| crystal | symmetry | system | method | remark | formation energy [eV per atom] | observed |
|---|---|---|---|---|---|---|
| Pd2TeSeS2 | P1 | P1 order with 44% unlike pairs | r2SCAN meta-GGA | doubtful: it includes the strain energy of another functional's geometry | -0.3 | - |
| N3 P1 Si2 | P21, #4 | - | DFT-LDA | doubtful: it includes the strain energy of another functional's geometry | -0.7 | - |
| AgCu2PSe4 | I-42m | - | DFT-LDA | - | 0.0 | - |
| Ca2 F2 Se1 | P-3m1, #164 | - | HSE06 hybrid DFT | - | -3.3 | - |
| MgSiCl6 | R-3 | - | DFT-LDA | doubtful: it includes the strain energy of another functional's geometry | -1.6 | - |
| Ni3Au2Ga2 | R-3m | - | optB88-vdW | doubtful: it includes the strain energy of another functional's geometry | -0.2 | - |
| Co3 Cr1 S4 | P-43m, #215 | - | DFT (PBEsol) | - | -0.5 | - |
| Hf1 Rh1 | P4/mmm, #123 | - | DFT (PBEsol) | - | -0.8 | Hf1 Rh1 (Pm-3m): formation enthalpy = -191.6 kJ/mol (experimental value quoted from Topor and Kleppa) |